Calculated properties

r2SCAN run on ZrSn3S8 [R-3m], Se substituting for S (next to 3 Sn), 1 in 16 finished: ΔE_sub = 0.13 eV
HSE06 run on MnP2SnSe4S2, sheet finished: electron affinity χ = 3.73 eV
SevenNet-0 (machine-learned potential) run on cubic barium metastannate [No. 221] finished: shear modulus (VRH average) = 81.42 GPa, VRH Young's modulus = 203.4 GPa, elastic modulus C11 = 241.4 GPa, elastic modulus C12 = 81.91 GPa, elastic modulus C44 = 82.57 GPa, Poisson's ratio (Voigt–Reuss–Hill average) = 0.249 [experiment: shear modulus = 99.9 GPa (polycrystal, 95% dense, ultrasonic pulse-echo), Young's modulus = 244 GPa (powder, ultrasonic pulse-echo), Poisson's ratio = 0.22 (ceramic, 298 K, 95% dense, derived from measured E and G)]
PBEsol run on nickel tungsten oxide [No. 13], (001) facet, 7.4 Å thick film finished: mean nearest-neighbour distance = 1.841 angstrom, geometric slab thickness excluding atomic radii = 6.539 angstrom, smallest interatomic separation = 1.765 angstrom
r2SCAN run on Pb3Sn2GeP6 [P31m] finished: directional harmonic mean hole mass ⟨1/mh*⟩⁻¹ = 0.436 mₑ
MACE-MPA-0 (machine-learned potential) run on MgCdSn2O6 [Cm] finished: Debye temperature from elastic wave velocities = 302.6 K
vdW-DF-C09 run on scandium trichloride [No. 148], sheet, 2-layer stack finished: me* = 2.35 mₑ
SevenNet-l3i5+D3(BJ) (machine-learned potential) run on alpha-trigermanium tetranitride finished: E_f = -0.19 eV/atom [experiment: Ge3N4 (phase not stated): formation enthalpy = -68.2 kJ/mol (298 K)]
PBEsol run on Al3AuLa [No. 107], neutral nitrogen interstitial (N_i), simulation box of 25 atoms finished: displacement d_max of the most displaced host atom = 0.275 angstrom
PBE+D3(BJ) run on CrI3 [P3112], sheet, 2 layers finished: mean nearest-neighbour distance = 2.712 angstrom, vertical height h between the lowest and highest atoms = 9.700 angstrom, mean interlayer distance = 6.571 angstrom
HSE06 run on copper tantalum selenide [No. 215] finished: calculated VBM–CBM gap = 2.50 eV [experiment: band gap = 2.36 eV (powder, optical measurement)]
revPBE run on Zr2GeSi3N8 [No. 166] finished: atomic volume = 10.6 Å³ per atom
PET-OMat-S (machine-learned potential) run on R-Nb2O5 [C2/m] finished: atomic volume = 14.7 Å³ per atom [experiment: volume = 14.64 Å³/atom (diffraction)]
PBEsol run on Sn2CuAu [No. 156] finished: E_f = -0.16 eV/atom
r2SCAN run on IrMn3, (0001) film, ~8 Å thick, outermost Mn replaced by Al finished: DOS near EF (about ±0.2 eV) = 0.890 states/eV per atom
r2SCAN run on ordered PtSi0.25Ge0.75 [No. 6] finished: DOS near EF (about ±0.4 eV) = 0.250 states/eV per atom
LDA run on δ-gallium monoselenide [No. 186], sheet, 3-layer stack finished: energy of cleavage = 0.15 J/m²
PBE run on Au2Li7N3 [No. 166] finished: atomic volume = 11.8 Å³ per atom
r2SCAN run on zirconium, (10-11) film, approximately 10 Å thick finished: DOS near EF (about ±0.2 eV) = 1.424 states/eV per atom
r2SCAN run on PdNa2C2 [No. 164], silver replacing palladium (AgPd), substitution level 1/6 finished: a-axis lattice constant = 4.437 angstrom, lattice constant c = 5.254 angstrom, mean dopant–neighbour distance over the 2 closest atoms = 2.017 angstrom, change in average atomic volume = 0.282 %
PBE run on ordered PtGe0.5Si0.5 [No. 51], (100) facet, 9.8 Å thick film (remark: doubtful: it includes the strain energy of another functional's geometry) finished: surface energy σ = 0.51 J/m²
MACE-MPA-0 (machine-learned potential) run on wurtzite indium mononitride [No. 186], (10-10) facet, 15.5 Å thick film finished: surface energy σ = 1.26 J/m²
r2SCAN+rVV10 run on NiPdCoFe3 [No. 38] finished: DOS near EF (about ±0.2 eV) = 0.737 states/eV per atom, spin polarisation in the vicinity of the Fermi level = -65.86 %, maximum local spin moment = 2.967 μB
PBE+D3(BJ) run on WVS3Se [P3m1], neutral S vacancy (site 3 of 3), 24-atom cell finished: DOS near EF (about ±0.4 eV) = 0.285 states/eV per atom